Calculated properties

Q: What does PBE give for Cu2InAlO4 (P2/m) (remark: doubtful)?
A: The static dielectric constant is 10.

Q: What does LDA give for α-gallium phosphate (P3121)?
A: The static dielectric constant is 6.
Experimentally, it has a static permittivity of 6.2 (single crystal, in the basal plane, 293 K, dielectric measurement at 50 kHz).

Task: estimate the PBE+D3(BJ) result for WMoS2Se2 (P-6m2) (remark: doubtful).
Answer: static dielectric constant 14

Q: What does PBEsol give for Ca2ZnN2 (I4/mmm) (remark: doubtful)?
A: The static dielectric constant is 15.

Task: estimate the PBEsol result for tetragonal germanium dioxide (uniaxially strained by +2% along [100], zero transverse strain).
Answer: static dielectric constant 15
As measured, unstrained GeO2 (P42/mnm) has a static permittivity of 14.5 (single crystal, in the basal plane, infrared reflectance).

Q: What does PBEsol give for Mg4SSeTe2 (P-42m) (ε_biax = +1% in the (001) plane, all other strains zero)?
A: The static dielectric constant is 8.

Task: estimate the PBE+D3(BJ) result for Mo2Se3Te (P3m1) (under biaxial strain of -1% in the (0001) plane) (remark: doubtful).
Answer: static dielectric constant 16

Q: What does PBE give for K2As2SnS6 (P-3)?
A: The static dielectric constant is 12.

Q: What does PBE give for YAlN2 (P-4m2)?
A: The static dielectric constant is 12.

Task: estimate the PBE result for A-type Y2O3 (P-3m1) (at 10 GPa).
Answer: static dielectric constant 17
Measurements on Y2O3 (Ia-3) at ambient pressure find a static permittivity of 15 (approximate value).

Q: What does PBE+D3(BJ) give for titanium tetrachloride (P2/c) (keeping the HfCl4 lattice)?
A: The static dielectric constant is 7.

Task: estimate the PBEsol result for In3Al2P5 (Imm2).
Answer: static dielectric constant 12

Q: What does PBE give for stishovite (silica) (under +2.4% shear between [001] and [100])?
A: The static dielectric constant is 12.
Experimentally, unstrained SiO2 (phase not stated) has a static permittivity of 4 (298 K).

Task: estimate the PBEsol result for fluorite-type strontium chloride (Fm-3m).
Answer: static dielectric constant 8
Measurements on SrCl2 (Fm-3m) find a static permittivity of 9.19 (298 K).

Task: estimate the PBEsol result for 4H diamond (C) (P63/mmc) (+0.8% uniaxial strain along [0001]).
Answer: static dielectric constant 6
In experiments on unstrained C (diamond, Fd-3m), the static permittivity is 5.7 (dc).

Task: estimate the PBE result for Cu3TeS3Cl (R3m) (remark: doubtful).
Answer: static dielectric constant 13

Task: estimate the PBE result for GaAlP2 (P-4m2) (under biaxial strain of +1% in the (001) plane).
Answer: static dielectric constant 12

Task: estimate the PBEsol result for ThHf2O6 (P-31m).
Answer: static dielectric constant 23

Task: estimate the PBEsol result for rock-salt barium sulfide (Fm-3m).
Answer: static dielectric constant 15
Experimentally, it has a static permittivity of 11.3.

Task: estimate the PBEsol result for Mg5ZnO6 (Cmmm).
Answer: static dielectric constant 12

Q: What does r2SCAN give for aluminum niobate (Pbcn) (under biaxial strain of -2.4% in the (001) plane)?
A: The static dielectric constant is 69.
Measurements on unstrained AlNbO4 (C2/m) find a static permittivity of 12 (ceramic, at microwave frequency).

Q: What does PBEsol give for tetragonal perovskite lead titanate (remark: doubtful)?
A: The static dielectric constant is 78.
Experimentally, PbTiO3 (P4mm) has a static permittivity of 200 (ceramic, approximate).

Q: What does PBEsol give for MgZn2O3 (I-4m2)?
A: The static dielectric constant is 8.

Task: estimate the PBEsol result for CsCNS (Pnma).
Answer: static dielectric constant 6

Task: estimate the PBEsol result for calcite-type GaBO3 (R-3c).
Answer: static dielectric constant 11

Q: What does PBE give for LiPF6 (R-3) (+1% biaxial strain in the (0001) plane)?
A: The static dielectric constant is 7.

Q: What does r2SCAN give for zinc-blende aluminum antimonide (uniaxial strain ∥ [110]: -2.4%)?
A: The static dielectric constant is 11.
Measurements on unstrained AlSb (F-43m) find a static permittivity of 12.04.

Q: What does PBE give for HfO2 (Pnma)?
A: The static dielectric constant is 7.
Experimentally, HfO2 (phase not stated) has a static permittivity of 25 (gate dielectric).

Q: What does PBEsol give for Al2PAs (R3m) (under biaxial strain of -1.2% in the (0001) plane)?
A: The static dielectric constant is 11.

Q: What does PBEsol give for KSrCO3F (P-6m2) (-0.75% uniaxial strain along [0001])?
A: The static dielectric constant is 16.

Q: What does PBE give for Zn5SSe3Te (Imm2) (ε_biax = +1.6% in the (001) plane, all other strains zero) (remark: doubtful)?
A: The static dielectric constant is 12.

Task: estimate the PBE result for AlBN2 (P3m1) (under biaxial strain of -1.2% in the (0001) plane).
Answer: static dielectric constant 10